At the PET-OMat-S (machine-learned potential) level, the Mo-Cr-Ga compound MoCr4Ga (F-43m, no. 216) shows a speed of sound (longitudinal, polycrystalline) of 6.417 km/s, a polycrystalline transverse sound velocity of 3.174 km/s and a Debye temperature from elastic wave velocities of 452.5 K.

According to DFT-PBEsol, Cd3Zn2Se3Te2 (Cm, no. 8) (-0.75% uniaxial deformation along [100]) has a conduction-band effective mass of 0.06 m_e.

At the DFT-r2SCAN level, the Hf-Ni-Pd compound Hf8NiPd (P4/mmm, no. 123) (+2% [110] uniaxial strain, lateral dimensions fixed) (remark: doubtful) shows a strain energy per atom of 4.316 meV atom⁻¹.

At the SCAN level, B2 CoGa (+3.6% uniaxial deformation along [001]) shows a cell volume per atom of 11.5 Å3/atom. Measurements on unstrained CoGa (Pm-3m) find a volume of 11.92 Å³/atom (diffraction).

According to GW (G0W0@PBE), C22H8S6 (P-1, no. 2) (0.5 GPa) has a computed bandgap of 1.89 eV.

According to DFT-PBEsol, Fe5B2Pb (I4/mcm, no. 140) has a mass density of 9.064 g/cm^3, an average nearest-neighbor distance of 2.113 Å, a lattice parameter a of 5.383 Å, a unit-cell parameter c of 12.85 Å and an average Pb-site bond length (10 nearest neighbors) of 2.814 Å.

According to DFT-HSE06, the Ni-Au compound Ni5Au3 (Cmmm, no. 65) (remark: doubtful: the cell isn't fully relaxed) has a density of electronic states g(E) within roughly 0.2 eV on either side of the Fermi level of 0.294 states/eV per atom, a degree of spin polarisation around EF of -23.47 % and a largest local magnetic moment (spin contribution) of 1.014 μB.

According to HSE12s, the Ni-Au-Sn compound NiAuSn2 (P21/m, no. 11) has a density of electronic states g(E) within roughly 0.2 eV on either side of the Fermi level of 0.266 states/eV per atom.

According to MACE-MPA-0 (machine-learned potential), BaBiN3 (barium bismuth nitride) (Pm-3m, no. 221) (keeping the BaBiO3 lattice) has a shear modulus (VRH average) of 40.57 GPa, a Young's modulus (Voigt–Reuss–Hill average) of 104.0 GPa, a C11 of 174.5 GPa, a C12 of 32.18 GPa, a C44 of 27.33 GPa and a ν (Hill average) of 0.282.

According to PBEsol+DMFT, the Ru-Co-Cu compound RuCo5Cu2 (P-6m2, no. 187) has a maximum long-time d-shell magnetic moment in the paramagnetic phase of 0.799 μB, an instantaneous d-shell moment (maximum over sites) of 1.615 μB and a quasiparticle mass enhancement factor m*/mb of 2.034.

According to DFT-PBEsol, Al7PSb6 (I-4m2) has a formation energy per atom of -0.16 eV per atom.

According to DFT-HSE06, WTi3O8 (tungsten titanium oxide) (Immm, no. 71) has a largest local magnetic moment (spin contribution) of 1.073 μB.

At the DFT-r2SCAN level, Pt6Al8Si (platinum aluminum silicide) (R-3, no. 148) shows a formation energy per atom of -1.01 eV per atom.

At the HSE03 level, MgAuSb (P63mc) shows a density of electronic states g(E) within roughly 0.2 eV on either side of the Fermi level of 0.179 states/eV per atom.

At the PET-OMat-S (machine-learned potential) level, the W-Ni compound WNi3 (Pmmn, no. 59) shows a formation energy per atom of -0.12 eV per atom.

At the DFT-PBEsol level, Li3PSe4 (Pmn21) (-2.4% biaxial strain in the (010) plane) (remark: doubtful) shows a harmonic average of the effective mass of holes over crystal directions of 1.215 m_e.